Computed values

Compound  Space group  Case  Theory  Remark  Result  experimental value
TiRhCo$_4$  F-43m  -  r2SCAN  doubtful  a 6.632 Å  -
RbNaHg2Br6  R-3  (11-20) surface, 10.7 Å film  PBEsol+D3  doubtful: the cells may differ in a second way, such as a distortion that only some of them made, so their differences needn't come from the stated change  electron affinity (EA) 4.02 eV  -
Hf2TiNi  P4/mmm  (110) surface, 4.4 Å film  r2SCAN  -  calculated energy band gap 0.00 eV  -
WMoPt$_4$(110) surface  P4/mmm  7.8 Å film  r²SCAN+SOC  -  work function φ 5.01 eV  -
SrRuGe$_3$  P6$_3$/mmc  -  optB88-vdW  doubtful: the average over energy may be far from the value at the Fermi level itself, and can even change the other way  electronic DOS in a window of about ±0.4 eV centered on the Fermi energy 0.400 states/eV per atom  -
PtZn$_3$  Pm-3m  Mn atom occupying a Pt lattice site (Mn$_\text{Pt}$), 1 in 8  PBEsol  -  ΔE$_{sub}$ 1.50 eV  -
InSn$_5$O$_3$F$_3$Br$_3$  P1  middle pair  PBEsol  -  energy of the pair relative to the two isolated defects -0.540 eV  -
Ni$_5$SnAs$_2$(001) surface  Immm  16.7 Å film  r2SCAN  -  work function φ 5.06 eV  -
ScBr3  -  Se substituting for Br in a sheet, 4.17% Se  HSE06  -  separation of the outermost nuclei along the surface normal 3.185 Å; mean distance between the dopant and its 2 nearest neighbours 2.690 Å; ΔA$_{atom}$/A$_{atom}$ -0.220 %  -
MgCr2O4  Cmcm  F substituting for O (next to 3 Cr and 2 Mg), 1 in 24  HSE06  not the ground state; doubtful: the moment doesn't fit the electron count, so bands are partly filled on this k-mesh  calculated largest E$_g$ near the Fermi energy 2.859 eV; calculated E$_{gap}$ (HOMO-LUMO) 0.000 eV; net spin magnetisation per cell 35.98 Bohr magnetons; maximum local spin moment 2.954 Bohr magnetons  MgCr2O4 (Fd-3m): band gap = 3.47 eV (nanostructure, UV-vis absorbance)
SnAgLa3S7  P6_3  Cl_S defect (site 2 of 3), 1 of 14 replaced  PBEsol  -  net spin magnetisation per cell 1 Bohr magnetons; maximum local spin moment 0.176 Bohr magnetons  -
La$_3$HfSb$_5$  P6$_3$/mcm  Y atom occupying a La lattice site (Y$_\text{La}$), 1 in 12  HSE06  doubtful: it includes the strain energy of another functional's geometry  ΔE$_{sub}$ 0.61 eV  -
Sc$_2$ZrAlC  P4/mmm  neutral Sc vacancy (V$_\text{Sc}$), 30-atom cell, from the pure elements  MACE-MPA-0 (machine-learned potential)  -  formation energy 3.22 eV  -
SrZnRhSn2  P4/nmm  (100) surface, 4.6 Å film  r2SCAN  -  surface energy γ 0.73 J/m^2  -
rhombohedral CaUO$_4$  -  -  PBEsol  -  static ε$_r$ 19.0  -
LaRhSi  P213  -  vdW-DF2  -  electronic DOS in a window of about ±0.4 eV centered on the Fermi energy 0.480 states/eV per atom  -